When CrVO4-type InPO₄ is calculated with PET-OMat-S+D3(BJ) (machine-learned potential), the average κL at 300 K is 9.046 W/(m·K) and the directionally averaged lattice thermal conductivity at 300 K without isotope scattering is 9.056 W/(m·K).
We ran DFT (PBEsol) on zinc-blende CdSe [F-43m] (-2.4% uniaxial strain along [111]) and found that its average κL at 300 K is 8.045 W/(m·K), its in-plane (⊥ c) lattice thermal conductivity at 300 K is 8.203 W/(m·K), its lattice contribution to the c-axis thermal conductivity at 300 K is 7.728 W/(m·K) and its directionally averaged lattice thermal conductivity at 300 K without isotope scattering is 8.318 W/(m·K). As measured, CdSe (hexagonal, P63mc) has a thermal conductivity of 6.9 W/(m K) (single crystal, along c, undoped). As measured, unstrained CdSe (hexagonal, point group 6mm, P63mc) has a thermal conductivity of 6.2 W/(m K) (single crystal, in the basal plane, 293 K). As measured, unstrained CdSe (wurtzite, P63mc) has a thermal conductivity of 6.2 W/(m K) (single crystal).
When zircon-type TiSiO₄ is calculated with DFT (r2SCAN), the average κL at 300 K is 10.22 W/(m·K), the in-plane (⊥ c) lattice thermal conductivity at 300 K is 10.73 W/(m·K), the lattice contribution to the c-axis thermal conductivity at 300 K is 9.200 W/(m·K) and the directionally averaged lattice thermal conductivity at 300 K without isotope scattering is 10.29 W/(m·K).
When BaMg₂P₂ [Fddd] is calculated with PET-OMat-S (machine-learned potential), the average κL at 300 K is 1.411 W/(m·K) and the directionally averaged lattice thermal conductivity at 300 K without isotope scattering is 1.425 W/(m·K).
We ran DFT (PBEsol) on zinc-blende InSb [F-43m] (at 3 GPa) and found that its average κL at 300 K is 11.52 W/(m·K) and its directionally averaged lattice thermal conductivity at 300 K without isotope scattering is 11.60 W/(m·K). Experimentally, InSb (zincblende, F-43m) at ambient pressure has a thermal conductivity of 18 W/(m K) (298 K).
When zinc-blende GaSb (ε_biax = +3% in the (110) plane) is calculated with PET-OMat-S+D3(BJ) (machine-learned potential), the average κL at 300 K is 20.55 W/(m·K) and the directionally averaged lattice thermal conductivity at 300 K without isotope scattering is 20.97 W/(m·K). Experimentally, unstrained GaSb (zincblende, F-43m) has a thermal conductivity of 33 W/(m K) (298 K).
When MgCdO₂ [R3̄m] is calculated with PET-OMAD-S (machine-learned potential), the average κL at 300 K is 7.639 W/(m·K), the in-plane (⊥ c) lattice thermal conductivity at 300 K is 8.035 W/(m·K), the lattice contribution to the c-axis thermal conductivity at 300 K is 6.848 W/(m·K) and the directionally averaged lattice thermal conductivity at 300 K without isotope scattering is 7.810 W/(m·K).
We ran PET-OMAD-S+D3(BJ) (machine-learned potential) on wurtzite BP [P63mc] (-1.6% uniaxial strain along [0001]) and found that its average κL at 300 K is 524.1 W/(m·K), its in-plane (⊥ c) lattice thermal conductivity at 300 K is 559.3 W/(m·K), its lattice contribution to the c-axis thermal conductivity at 300 K is 453.7 W/(m·K) and its directionally averaged lattice thermal conductivity at 300 K without isotope scattering is 575.7 W/(m·K). When unstrained BP (F-43m) is measured, the thermal conductivity is 490 W/(m K). When unstrained BP (zincblende, F-43m) is measured, the thermal conductivity is 4.6 W/(cm K).
When HfZr₂SiC₄ [P3m1] is calculated with PET-OMAD-S (machine-learned potential), the average κL at 300 K is 24.93 W/(m·K), the in-plane (⊥ c) lattice thermal conductivity at 300 K is 31.69 W/(m·K), the lattice contribution to the c-axis thermal conductivity at 300 K is 11.42 W/(m·K) and the directionally averaged lattice thermal conductivity at 300 K without isotope scattering is 26.63 W/(m·K).
When MgBe₃Se₄ [P6₃mc] is calculated with DFT (r2SCAN), the average κL at 300 K is 21.89 W/(m·K), the in-plane (⊥ c) lattice thermal conductivity at 300 K is 20.36 W/(m·K), the lattice contribution to the c-axis thermal conductivity at 300 K is 24.95 W/(m·K) and the directionally averaged lattice thermal conductivity at 300 K without isotope scattering is 24.24 W/(m·K).
We ran PET-OMAD-S (machine-learned potential) on CO₂ [Pna2₁] and found that its average κL at 300 K is 65.92 W/(m·K) and its directionally averaged lattice thermal conductivity at 300 K without isotope scattering is 66.14 W/(m·K).
We ran PET-OMAD-S+D3(BJ) (machine-learned potential) on Mg₃SeO₂ [Cmc2₁] and found that its average κL at 300 K is 7.543 W/(m·K) and its directionally averaged lattice thermal conductivity at 300 K without isotope scattering is 7.749 W/(m·K).
We ran PET-OMat-S+D3(BJ) (machine-learned potential) on 2H-WSe2 [P63/mmc] (+4.5% shear strain between [11-20] and [0001]) and found that its average κL at 300 K is 32.73 W/(m·K), its in-plane (⊥ c) lattice thermal conductivity at 300 K is 48.15 W/(m·K), its lattice contribution to the c-axis thermal conductivity at 300 K is 1.890 W/(m·K) and its directionally averaged lattice thermal conductivity at 300 K without isotope scattering is 35.47 W/(m·K). Experimentally, unstrained WSe2 (P63/mmc) has a thermal conductivity of 40 W/(m K) (in the basal plane, 295 K, time-domain thermoreflectance) and a thermal conductivity of 2.45 W/(m K) (along c, 295 K, time-domain thermoreflectance).
When chalcopyrite ZnSiP2 [I-42d] (-0.8% uniaxial strain along [100]) is calculated with PET-OMat-S (machine-learned potential), the average κL at 300 K is 25.80 W/(m·K), the in-plane (⊥ c) lattice thermal conductivity at 300 K is 25.59 W/(m·K), the lattice contribution to the c-axis thermal conductivity at 300 K is 26.22 W/(m·K) and the directionally averaged lattice thermal conductivity at 300 K without isotope scattering is 26.74 W/(m·K).
When NaMgP [P4/nmm] is calculated with DFT (PBEsol), the average κL at 300 K is 2.505 W/(m·K), the in-plane (⊥ c) lattice thermal conductivity at 300 K is 2.829 W/(m·K), the lattice contribution to the c-axis thermal conductivity at 300 K is 1.855 W/(m·K) and the directionally averaged lattice thermal conductivity at 300 K without isotope scattering is 2.534 W/(m·K).
We ran PET-MAD-S 1.6+D3(BJ) (machine-learned potential) on Sr₂CuO₂Br [R3̄m] and found that its average κL at 300 K is 5.659 W/(m·K), its in-plane (⊥ c) lattice thermal conductivity at 300 K is 5.945 W/(m·K), its lattice contribution to the c-axis thermal conductivity at 300 K is 5.085 W/(m·K) and its directionally averaged lattice thermal conductivity at 300 K without isotope scattering is 5.726 W/(m·K).
We ran PET-OMAD-S (machine-learned potential) on LiO [P6̄2m] (uniaxially strained by +1% along [11̄00]) and found that its average κL at 300 K is 5.942 W/(m·K), its in-plane (⊥ c) lattice thermal conductivity at 300 K is 4.827 W/(m·K), its lattice contribution to the c-axis thermal conductivity at 300 K is 8.172 W/(m·K) and its directionally averaged lattice thermal conductivity at 300 K without isotope scattering is 5.962 W/(m·K).
We ran DFT (r2SCAN) on NaInO₂ [R3m] and found that its average κL at 300 K is 10.29 W/(m·K), its in-plane (⊥ c) lattice thermal conductivity at 300 K is 12.68 W/(m·K) and its directionally averaged lattice thermal conductivity at 300 K without isotope scattering is 10.30 W/(m·K).
We ran PET-OMat-S (machine-learned potential) on wurtzite ZnTe [P6₃mc] (+1.12% shear deformation between [11̄00] and [112̄0]) and found that its average κL at 300 K is 13.24 W/(m·K), its in-plane (⊥ c) lattice thermal conductivity at 300 K is 13.17 W/(m·K), its lattice contribution to the c-axis thermal conductivity at 300 K is 13.38 W/(m·K) and its directionally averaged lattice thermal conductivity at 300 K without isotope scattering is 13.66 W/(m·K). When unstrained ZnTe (F-43m) is measured, the thermal conductivity is 13.21 W/(m K) (295 K, photopyroelectric diffusivity and effusivity) and the thermal conductivity is 18 W/(m K) (300 K). When unstrained ZnTe (cubic, F-43m) is measured, the thermal conductivity is 0.18 W/(cm K) (300 K).
We ran DFT (r2SCAN) on zinc-blende ZnSe [F4̄3m] (+1.12% shear deformation between [110] and [001]) and found that its average κL at 300 K is 18.75 W/(m·K) and its directionally averaged lattice thermal conductivity at 300 K without isotope scattering is 19.91 W/(m·K). When unstrained ZnSe (F-43m) is measured, the thermal conductivity is 0.19 W/(cm K) (298 K).